DFT results

TaWGeSi$_3$ (P4mm), Nb$_{W}$, 1 out of 4; optB88-vdW; density of states within about 0.4 eV of the Fermi level: 0.257 states/eV per atom
MgLaZnIn (F-43m); HSE06 hybrid DFT; volume: 24.7 Å³/atom
RhCo3Pt, (11-20) film, about 8 Å thick, with Cu for the outermost Rh; HISS; calculated band gap: 0.00 eV
Pd$_3$Ge (Pnma), (010)-oriented surface, 7.8 Å slab; HISS; work function: 4.35 eV
SrMgAgAl$_2$ (Imm2), (010)-oriented surface, 9.0 Å slab; HSE06 hybrid DFT; work function: 3.20 eV
Cd$_4$Hg$_2$Se$_3$Te$_3$ (Pm), neutral V$_{Cd}$ (next to 1 Se and 3 Te), vs. pure elements, 24 atoms/cell; MACE-MPA-0 (machine-learned potential); formation energy: 1.59 eV
BiSb (R3m); r2SCAN meta-GGA; volume: 34.3 Å³/atom
Ba$_3$Pd$_4$Zn$_4$ (I-43m), (001)-oriented surface, 7.9 Å slab; DFT (PBEsol); density of states within about 0.2 eV of the Fermi level: 0.488 states/eV per atom
CaAuBiSe3 (P21/m), (010) surface, 4.0 Å film; DFT (PBEsol); electron affinity: 4.07 eV
ZnO (R3m), neutral Zn vacancy (site 2 of 3), 24-atom cell, O-rich; r2SCAN+D3(BJ); formation energy: 2.86 eV
RbGaHf$_2$O$_6$ (P4/mmm), neutral V$_{O}$ (4-fold site), supercell of 30 atoms; r2SCAN meta-GGA; mean outward shift of the defect site's first shell of neighbours: 0.200 Å; largest shift of a host atom: 0.880 Å
Ag$_7$Al (P4/mmm), Zn$_{Al}$, 1 out of 4; DFT (PBEsol) (remark: doubtful); density of states within about 0.4 eV of the Fermi level: 0.294 states/eV per atom
Ag$_2$GeS$_2$Te (Imm2), (010)-oriented surface, 5.9 Å slab; vdW-DF2; ionization potential: 5.36 eV
CoNi3Al4 (P4/mmm); r2SCAN+rVV10; density of states within about 0.4 eV of the Fermi level: 0.378 states/eV per atom; spin polarisation near the Fermi level: -1.34 %; largest spin moment on one atom: 1.031 μB
Sn$_2$Si$_7$C (R3m), (11-20)-oriented surface, 5.8 Å slab; DFT-LDA; density of states within about 0.2 eV of the Fermi level: 0.360 states/eV per atom
Sc$_5$Sb$_2$As$_2$S (Imm2); DFT (PBEsol); formation energy: -1.31 eV/atom
Y$_3$CoNi$_2$ (P4/mmm); PBEsol+DMFT; largest lasting moment of a d shell in the paramagnet: 0.440 μB; largest instantaneous moment of a d shell: 1.503 μB
alpha-NaSbS$_2$, (001)-oriented surface, 8.5 Å slab; HSE06 hybrid DFT; calculated band gap: 1.43 eV [experimental value: NaSbS2 (C2/c): optical gap = 1.73 eV (at room temperature, by diffuse reflectance, on a powder)]
SrAg$_2$GeS$_4$ (I222), (001)-oriented surface, 11.4 Å slab; HSE06 hybrid DFT; calculated band gap: 2.08 eV [experimental value: bulk SrAg2GeS4 (tetragonal Ag2BaGeS4 type, I-42m): band gap = 1.73 eV (powder, diffuse reflectance)]
AuZn$_4$Ga (P4/mmm), (110)-oriented surface, 9.7 Å slab; HISS (remark: doubtful: it includes the strain energy of another functional's geometry); surface energy: 0.49 J/m2
V$_7$Cr (I4/mmm), Ni$_{Cr}$, 1 out of 4; optPBE-vdW; density of states within about 0.4 eV of the Fermi level: 1.417 states/eV per atom
NiRe2O8 (P-3m1), neutral O vacancy (1-fold site), 33-atom cell; r2SCAN meta-GGA; calculated widest gap near the Fermi level: 1.944 eV; calculated gap between filled and empty levels: 1.944 eV
SrY$_2$Al$_9$ (R-3m), neutral V$_{Al}$ (site 1 of 3), supercell of 48 atoms; DFT (PBEsol); density of states within about 0.4 eV of the Fermi level: 0.450 states/eV per atom
Ca$_3$Cu (P4/mmm); HSE06 hybrid DFT; density of states within about 0.4 eV of the Fermi level: 0.759 states/eV per atom
Cs2PbF6 (P-3m1), neutral Cs vacancy, 27-atom cell; optPBE-vdW (remark: doubtful); calculated widest gap near the Fermi level: 3.961 eV
Cu$_2$ZnGeSe$_3$Te (Cm); PET-MAD-S 1.6 (machine-learned potential); volume: 23.1 Å³/atom
InAlB$_4$N$_6$ (P3m1), Zn$_{Al}$, 1 out of 4; DFT (PBEsol); substitution energy: 2.80 eV
Al$_3$PSb$_2$ (P3m1), Ge$_{P}$ (site 2 of 2), 1 out of 8; r2SCAN meta-GGA; lattice constant a: 4.196 Å; lattice constant c: 20.80 Å; mean distance from the doped site to its 4 nearest neighbours: 2.481 Å; change in volume per atom: 0.416 %
MgAl$_2$O$_4$ (Cmcm), C$_{O}$ (next to 3 Al), x_C = 6.25%; BLYP; calculated widest gap near the Fermi level: 2.332 eV; calculated gap between filled and empty levels: 0.295 eV
NdCrO$_4$ (I4$_1$/amd); PBEsol+SOC; calculated band gap: 0.00 eV
SrCoSi (P4/nmm); DFT (PBEsol); density of states within about 0.4 eV of the Fermi level: 0.615 states/eV per atom
1T-HfSe$_2$ (P-3m1); rVV10; calculated widest gap near the Fermi level: 0.414 eV; calculated gap between filled and empty levels: 0.414 eV [experimental value: band gap = 1.13 eV (1T octahedral layered)]